First-principles data

With r2SCAN, we obtain for Mg2Pd3Pb [C2/m] a volume of 17.1 Å³/atom. With SevenNet-0 (machine-learned potential), we obtain for Li3TbBi2 [P-3m1] a volume of 23.1 Å³/atom. When Li3TbBi2 (P-3m1) is measured, the volume is 22.48 Å³/atom (200 K, diffraction). With HSE06, we obtain for InAl3Sb4 [R3m] a volume of 30.7 Å³/atom. With EAM (force field), we obtain for Ag7Cu2 [C2/m] a volume of 16.1 Å³/atom. With r2SCAN+SOC, we obtain for ZrInSeS [R3m] a volume of 24.6 Å³/atom. Calculations on alpha-CsPbBr3 with PBEsol yield a volume of 40.5 Å³/atom. As measured, it has a volume of 40.45 Å³/atom (diffraction). Calculations on tetragonal scheelite BiVO4 [I41/a] with r2SCAN yield a volume of 12.7 Å³/atom. When BiVO4 (Pbcn) is measured, the volume is 13.51 Å³/atom (diffraction). Calculations on Sr3In2As4 [C2/m] with PBEsol yield a volume of 29.4 Å³/atom.